DFT results

With PBEsol, we obtain for ScZrIn in P63/mmc a bulk modulus of 89 GPa.

With MACE-MPA-0 (machine-learned potential), we obtain for CdAgPO4 in I-4 (remark: without LO-TO splitting) a highest zone-center phonon frequency of 938 cm⁻¹.

Calculations on Sn₃CdO₄ in Amm2 with r2SCAN+rVV10 (remark: without LO-TO splitting) yield a highest zone-center phonon frequency of 537 cm⁻¹.

Calculations on InGa₃Al₂N₆ in Pmm2 with TASK yield a mean electron effective mass of 0.24 electron masses.

With PBEsol, we obtain for Cu₂SnS₂Se in Cmc2₁ a formation energy of -0.33 eV per atom.

With MACE-MPA-0 (machine-learned potential), we obtain for BaSrPt₂Ga₂ in P3̄m1 a shear modulus (Hill average) of 15.26 GPa, a Young's modulus (Hill average) of 41.72 GPa, an elastic constant C11 of 91.27 GPa, an elastic constant C12 of 69.88 GPa, an elastic constant C13 of 37.85 GPa and an elastic constant C33 of 48.76 GPa.

Calculations on Li₂BiSbS₄ in P2/m with SevenNet-0 (machine-learned potential) yield a shear modulus (Hill average) of 17.45 GPa, a Young's modulus (Hill average) of 45.90 GPa, a Poisson's ratio (Hill average) of 0.315, a longitudinal speed of sound in a polycrystal of 3.740 km/s, a transverse speed of sound in a polycrystal of 1.943 km/s and an elastic Debye temperature of 233.8 K.

Calculations on RbNa2P in R-3m with PBEsol yield a lowest optical phonon at the zone centre (negative if imaginary) of 49.39 cm⁻¹.

When unstrained MgTe (F-43m) is measured, the band gap is 3.5 eV (quoted in the Experimental column of Table 1). With GW (G₀W₀@r2SCAN), we obtain for NiAs-type MgTe in P6₃/mmc ((0001) plane strained biaxially by +1%) a calculated smallest direct gap of 3.029 eV.

With BLYP, we obtain for RbSe in Immm a volume of 44.9 Å³ per atom.

Calculations on ZrInSe in P4/nmm with r2SCAN yield a volume of 21.9 Å³ per atom.

With PBEsol, we obtain for MoCr₇ in I4/mmm ((001) plane strained biaxially by +2%) a volume of 12.1 Å³ per atom.

Calculations on AgNO3 in R-3c (+1.5% shear strain between [0001] and [11-20]) with PBEsol yield a calculated smallest direct gap of 1.696 eV.

With r2SCAN, we obtain for Cu2AgZn in P4/mmm a volume of 13.4 Å³ per atom.

Calculations on VNb₂Mn₃ in P4/mmm (in the unit cell of TaNb₂Mn₃) with MS-PBEl yield a density of states within about 0.2 eV of the Fermi level of 0.334 states/eV per atom.

With PBEsol, we obtain for Cs2NaIrCl6 in Fm-3m (+0.8% uniaxial strain along [110]) an energy relative to the unstrained cell of 0.162 meV/atom and a uniaxial stress, positive in tension of 0.243 GPa.

With HSE06, we obtain for LaY2NC2 in P-3m1 (-1% biaxial strain in the (0001) plane) a volume of 16.8 Å³ per atom.

Calculations on Na₂AgInSe₂ in P6̄m2 with WC yield a volume of 22.8 Å³ per atom.

With HSE06, we obtain for WTi₂Ru₅ in Fmm2 (remark: doubtful: it relaxed to a cell whose proportions differ from the given one's by over 8%) a density of states within about 0.2 eV of the Fermi level of 0.466 states/eV per atom.

Calculations on FeMoAl in P3̄m1 with MACE-MPA-0 (machine-learned potential) (remark: not the ground state) yield a formation energy of -0.10 eV per atom.

Calculations on CaMgAl₄ in F4̄3m with PET-OMAD-S (machine-learned potential) (remark: without LO-TO splitting) yield a highest zone-center phonon frequency of 389 cm⁻¹.

In the lab, unstrained AgGaSe2 (chalcopyrite, I-42d) shows a density of 5.84 g/cm³ (X-ray). Calculations on AgGaSe2 in P-4m2 (+1.6% uniaxial strain along [110]) with r2SCAN yield a lattice constant a of 3.966 Å, a lattice constant c of 6.328 Å, a density of 5.599 g/cm³, a mean distance to the nearest neighbour of 2.491 Å, a shortest distance from Ag to its first shell of neighbours of 2.638 Å and a longest distance from Ag to its first shell of neighbours of 2.638 Å.

With MS-B86bl, we obtain for Sc₂RuAl in P4/mmm (pressure: 1.5 GPa) a calculated band gap of 0.00 eV.

With HSE06, we obtain for BaAgSi₆ in P4/mmm a calculated band gap of 0.00 eV.

Calculations on RbKNaSb in P63mc with HSE06 yield a lowest optical phonon at the zone centre (negative if imaginary) of 37.34 cm⁻¹.

With PBEsol, we obtain for Ru₆Zn₂SiGe₃ in I4mm a calculated band gap of 0.00 eV.

With MACE-MPA-0 (machine-learned potential), we obtain for Cd₂Zn₃S₂Se₃ in Imm2 ([010] axis strained uniaxially by -1.5%) an energy relative to the unstrained cell of 1.029 meV/atom and a uniaxial stress, positive in tension of -0.902 GPa.

Calculations on Na₂HfO₃ in C2/c with r2SCAN (remark: without LO-TO splitting) yield a highest zone-center phonon frequency of 722 cm⁻¹.

Calculations on NbVW in P4/nmm with HSE06 yield a density of states within about 0.2 eV of the Fermi level of 0.843 states/eV per atom.

Calculations on YInGa₂N₄ in P3m1 with PET-OMat-S (machine-learned potential) yield a volume of 14.5 Å³ per atom.

In the lab, MgF2 (P42/mnm) shows a volume of 10.87 Å³/atom (diffraction). With PBEsol, we obtain for sellaite (MgF₂) (initial symmetry Pnnm) a volume of 10.9 Å³ per atom.

With r2SCAN+rVV10, we obtain for AgAlSnTe₂S₂ in C2 a calculated band gap of 1.32 eV.